Calculated properties

crystal & symmetry & system & lab value & functional & result \\
\hline
VW & Pm-3m, #221 & - & - & PET-OMAD-S (machine-learned potential) & bulk modulus 235 GPa \\
wurtzite mercury(II) selenide & - & - & HgSe (F-43m): bulk modulus 48.3 GPa & PBE & bulk modulus 42 GPa \\
wurtzite beryllium telluride & P63mc, #186 & - & - & r²SCAN & average electron effective mass 0.35 m₀ \\
antifluorite dilithium sulfide & Fm-3m, #225 & - & - & PBEsol & directionally averaged hole effective mass (harmonic mean) 0.698 m₀ \\
magnesium monoxide (MgO) & - & - & band gap 7.8 eV & HSE06 & calculated smallest valence-to-conduction band gap at the same k-point 6.429 eV \\
matlockite-type BaFCl & - & under 3 GPa pressure & - & LAK & calculated band gap 5.92 eV \\
nickel subsulphide (Ni3S2) & R32, #155 & - & - & PBEsol & elastic modulus C33 238.8 GPa; elastic modulus C44 60.83 GPa; Voigt-Reuss-Hill Poisson ratio ν_VRH 0.316; polycrystalline longitudinal sound velocity 6.094 km s⁻¹; transverse acoustic velocity v_T in polycrystalline form 3.162 km s⁻¹; θ_D from elastic constants 449.8 K \\
antiperovskite Sr3NBi & - & - & - & PBEsol & arithmetic mean of the Voigt and Reuss shear moduli 39.88 GPa; VRH-averaged elastic modulus E 93.62 GPa; elastic modulus C11 104.1 GPa; elastic modulus C12 19.67 GPa; elastic modulus C44 38.40 GPa; highest phonon frequency at q = 0 for the cell used in the calculation 378.2 cm-1 \\